Simulation summary

vdW-DF-cx gives TlAu3Se2 (P-3m1) a V/N of 25.5 Å³/atom.

PBE predicts that the potassium chromium selenide K2CrSe2 (Cmc21, orthorhombic) has a crystal density of 3.22 g/cm^3 and an energy of cohesion of 3.03 eV per atom.

r2SCAN+U predicts that the zinc nickel cobalt oxide ZnNiCo3O8 (P-1, triclinic) has a crystal density of 5.41 g/cm^3 and a signed distance to the hull of all other phases (positive above) of 135 meV/atom.

r2SCAN predicts that the lithium calcium hydride LiCaH3 (Pnma, orthorhombic) has a V/N of 10.3 Å³/atom.

DD-r2SCANH with spin-orbit coupling predicts that CsRbPa2S6 (Fm-3m) has a theoretical bandgap of 2.01 eV.

r2SCAN+rVV10 gives C3N (R-3m) a crystal density of 2.52 g/cm^3, an energy of cohesion of 6.77 eV per atom and a density of states at the Fermi level of 0.054 per eV per atom.

r2SCAN+rVV10 predicts that NaBa4TlBi4 intermetallic (I222, orthorhombic) has a crystal density of 6.63 g/cm^3, a signed distance to the hull of all other phases (positive above) of 49 meV/atom and an energy of cohesion of 3.17 eV per atom.

In the lab, PbCO3 (Pnma) shows a band gap of 4.4 eV. In the lab, PbCO3 (cerussite, Pnma) shows a density of 6.582 g/cm³ (X-ray). PBE0 gives PbCO3 (R-3c) a theoretical minimum direct energy gap of 5.73 eV, a crystal density of 5.91 g/cm^3 and a signed distance to the hull of all other phases (positive above) of 16 meV/atom.

vdW-DF3-opt2 predicts that Hg2TiI6 (P-1) has a V/N of 35.3 Å³/atom.

r2SCAN gives SrCo3Ga2 (P6/mmm) a V/N of 16.2 Å³/atom.

derived from G0W0 with the Bethe-Salpeter equation (from r2SCAN) gives Rb2Ac2SeS3 (R3m, rhombohedral) a theoretical absolute difference between the optical band gap and 3.9 eV of 0.15 eV.

r2SCAN+rVV10 gives the iridium tantalum telluride IrTaTe4 (C2/m, monoclinic) a net magnetization of 0.00 Bohr magnetons per atom.

r2SCAN gives GdPtIn (P-62m) a crystal density of 11.70 g/cm^3, a signed distance to the hull of all other phases (positive above) of -96 meV/atom, an energy of cohesion of 5.12 eV per atom and a density of states at the Fermi level of 0.51 per eV per atom.

r2SCAN+rVV10 gives NaH2BS3O12 (P1) a formation enthalpy of -1.57 eV per atom.

r2SCAN+rVV10 predicts that Cs3As2Cl9 (P-3m1, trigonal) has a crystal density of 3.49 g/cm^3, a signed distance to the hull of all other phases (positive above) of -53 meV/atom and an energy of cohesion of 3.05 eV per atom.

r2SCAN+D3 predicts that (Se2S6)(I2) (C2/c, monoclinic) has a crystal density of 3.15 g/cm^3.

r2SCAN predicts that GdIrBi intermetallic (Pnma, orthorhombic) has a crystal density of 13.49 g/cm^3, a signed distance to the hull of all other phases (positive above) of 124 meV/atom, an energy of cohesion of 5.13 eV per atom and a density of states at the Fermi level of 0.51 per eV per atom.

G0W0 from r2SCAN, before the exciton predicts that Na3AsS4 (P-421c, tetragonal) has a theoretical QP gap Eg (G₀W₀, no e–h interaction) of 3.62 eV.

r2SCAN predicts that the tantalum cobalt silicide Ta4CoSi (I422, tetragonal) has a crystal density of 14.29 g/cm^3, a signed distance to the hull of all other phases (positive above) of -35 meV/atom, an energy of cohesion of 7.30 eV per atom and a density of states at the Fermi level of 0.95 per eV per atom.

r2SCAN predicts that Fe2RhPt intermetallic (I4/mmm, tetragonal) has a formation enthalpy of -0.23 eV per atom.

Measurements on KAg(CN)2 (P-31c) find a volume of 23.02 Å³/atom (diffraction). r2SCAN predicts that KAg(CN)2 (R-3) has a V/N of 22.6 Å³/atom.

r2SCANh predicts that Mg2SbN3 (P42/mnm, tetragonal) has a formation enthalpy of -0.49 eV per atom.

HSE06 gives Na5Li(O2)3 (P-6m2, hexagonal) a theoretical bandgap of 3.71 eV.

r2SCAN predicts that the tungsten osmium boride WOsB4 (P-6m2, hexagonal) has a crystal density of 12.50 g/cm^3, a signed distance to the hull of all other phases (positive above) of 5 meV/atom, an energy of cohesion of 7.11 eV per atom and a density of states at the Fermi level of 0.29 per eV per atom.

r2SCAN gives the molybdenum phosphide MoP2 (Cmc21, orthorhombic) a crystal density of 5.92 g/cm^3, a signed distance to the hull of all other phases (positive above) of -21 meV/atom, an energy of cohesion of 4.69 eV per atom and a density of states at the Fermi level of 0.17 per eV per atom.

r2SCAN gives Sc2Pb intermetallic (I4/mmm, tetragonal) a net magnetization of 0.23 Bohr magnetons per atom.

HSE06 predicts that the barium magnesium nitride BaMg2N2 (P-3m1, trigonal) has a theoretical bandgap of 1.94 eV.

HSE06 gives LuMoO4(IO3) (P3) a theoretical bandgap of 5.76 eV.

r2SCAN+U gives RbFeF5 (P4/m) a formation enthalpy of -2.50 eV per atom.

r2SCAN+rVV10 gives HfCS (P-3m1) a formation enthalpy of -0.74 eV per atom.

r2SCAN predicts that the lithium gold chloride LiAuCl2 (R-3m, rhombohedral) has a net magnetization of 0.00 Bohr magnetons per atom.

In experiments on V3O5 (P2/c), the formation enthalpy is -1933 kJ/mol (298 K). r2SCAN+U gives the vanadium oxide V3O5 (P-1, triclinic) a formation enthalpy of -2.52 eV per atom.